Simulation summary

With GGA-PBE, we obtain for the neutral O vacancy (site 2 of 8) in ordered Sn$_{0.125}$Ge$_{0.125}$Si$_{0.75}$O$_{2}$ (space group C2) (simulation box of 24 atoms) a calculated largest E$_{g}$ near the Fermi energy of 3.885 eV and a calculated occupied-unoccupied gap of 3.885 eV.
Calculations on a neutral Al antisite on the Sc site in Sc$_{2}$AlN$_{3}$ (space group I4/mmm) (simulation box of 30 atoms) with HSEsol yield a calculated largest E$_{g}$ near the Fermi energy of 1.488 eV and a calculated occupied-unoccupied gap of 1.488 eV.
With DFT-LDA, we obtain for WMo3S6Se2 (space group P3m1) a calculated largest E$_{g}$ near the Fermi energy of 0.275 eV and a calculated occupied-unoccupied gap of 0.275 eV.
With DFT-LDA, we obtain for neutral O at an interstitial site in ordered MoS$_{1.5}$Se$_{0.5}$ (space group P3m1) (simulation box of 24 atoms) a calculated largest E$_{g}$ near the Fermi energy of 0.339 eV and a calculated occupied-unoccupied gap of 0.339 eV. Experiment gives MoS1.5Se0.5 (alloy, P63/mmc) an optical gap of 1.79 eV (1 layer, photoluminescence).
With GGA-PBE, we obtain for a Sr-on-Ba substitution in BaSb$_{2}$O$_{6}$ (space group P-31m) (1 out of 6) a calculated largest E$_{g}$ near the Fermi energy of 2.866 eV and a calculated occupied-unoccupied gap of 2.866 eV.
With HSE06@PBE, we obtain for a neutral Nb-on-Ta antisite in MgTaNbO6 (space group P42nm) (36-atom cell) (remark: doubtful: the cells may differ in a second way, such as a distortion that only some of them made, so their differences needn't come from the stated change) a calculated largest E$_{g}$ near the Fermi energy of 4.533 eV and a calculated occupied-unoccupied gap of 4.533 eV.
Calculations on Zn2SSe (space group P-4m2) with HSE06 hybrid DFT yield a calculated largest E$_{g}$ near the Fermi energy of 2.860 eV and a calculated occupied-unoccupied gap of 2.860 eV.
With HSE06@PBE, we obtain for monoclinic LiBO$_{2}$ a calculated largest E$_{g}$ near the Fermi energy of 7.531 eV and a calculated occupied-unoccupied gap of 7.531 eV. In the lab, it shows an optical gap of 7.56 eV (vacuum-UV transmission cutoff).